DFT results

## SiSn (P3m1)
GW (G0W0 from HSE06) results
calculated minimum direct energy gap: 0.950 eV

## double perovskite tricalcium tungstate, +0.5% biaxial strain in the (100) plane
HSE06 hybrid DFT results
calculated minimum direct energy gap: 4.944 eV
strain energy E_s: 0.418 meV per atom
direction-averaged in-plane stress σ_ip (positive for tension): 1.226 GPa

## zircon-type scandium orthovanadate (I4_1/amd)
AM05+U results
calculated minimum direct energy gap: 2.959 eV
experimental value: optical gap 3.49 eV (77 K, lowest band of the luminescence excitation spectrum)

## Pb3STe2 (Immm)
GGA-PBEsol results
calculated minimum direct energy gap: 0.365 eV

## AgCuMgSiSe4 (I-4)
r2SCAN meta-GGA results
calculated minimum direct energy gap: 1.141 eV

## CaCdPH (R-3m)
AM05 results
calculated minimum direct energy gap: 1.735 eV

## K2NbVS4 (P-6m2)
HSE06 hybrid DFT results
calculated minimum direct energy gap: 0.432 eV

## RbCuWO4 (I-4)
DD-r²SCANH results
calculated minimum direct energy gap: 4.650 eV

## Mg2MnN3 (P-1), -2% uniaxial strain along [001]
HSE06 hybrid DFT results
remark: doubtful: the k-points may have missed a band edge, or a crossing of bands
calculated minimum direct energy gap: 2.112 eV

## Cs2SnBr4I2 (I4/mmm)
HSEsol results
calculated minimum direct energy gap: 1.642 eV
experimental value: Cs2SnBr4I2 (alloy, Fm-3m): optical gap 1.63 eV (film, UV-vis-NIR absorption edge)

## tellurium (R-3), at 2 GPa
sX-LDA results
calculated minimum direct energy gap: 0.756 eV
experimental value: Te (P3121) at ambient pressure: band gap 0.33 eV

## C24H28N2O4 (C2/c)
rVV10 results
calculated minimum direct energy gap: 1.655 eV

## Ag2HgSiS4 (Pmn2_1), -4.5% biaxial strain in the (001) plane
DFT-LDA results
calculated minimum direct energy gap: 0.356 eV

## BaAl2ZrO6 (P2_1/c), +2.4% biaxial strain in the (001) plane
HSE06@PBE results
calculated minimum direct energy gap: 5.735 eV

## C7H5NO5 (P-1)
M06-SX results
calculated minimum direct energy gap: 3.952 eV

## SrSn3Ti4O12 (Amm2), at 12 GPa
HSE06 hybrid DFT results
calculated minimum direct energy gap: 1.858 eV

## Hf3PtSe8 (P1), -3% biaxial strain in the (001) plane
HSE06+D3 results
calculated minimum direct energy gap: 0.996 eV
strain energy E_s: 10.64 meV per atom
direction-averaged in-plane stress σ_ip (positive for tension): -2.353 GPa

## Ga4Se3S (P6_3mc), +1.2% uniaxial strain along [1-100]
rev-vdW-DF2 results
calculated minimum direct energy gap: 0.723 eV

## PbSrTi2O6 (P4/mmm)
mBJ results
calculated minimum direct energy gap: 2.724 eV

## Cd3ZnS3Te (P3m1), -1% uniaxial strain along [11-20]
CAM-B3LYP results
calculated minimum direct energy gap: 3.090 eV

## C10H18Br2N4S2Sn (P-1), at 1.5 GPa
SCAN0 results
calculated minimum direct energy gap: 5.484 eV

## C6H8N2O2 (P2_1/c)
rVV10 results
calculated minimum direct energy gap: 2.175 eV

## TiPtS2Se2 (Pm)
HSE06+D3(BJ) results
calculated minimum direct energy gap: 0.942 eV

## bcc argon (Im-3m), at 4 GPa
HSE06+D3 results
calculated minimum direct energy gap: 10.83 eV
experimental value: Ar (solid, Fm-3m) at ambient pressure: band gap 14.16 eV (4.2 K, exciton absorption series limit)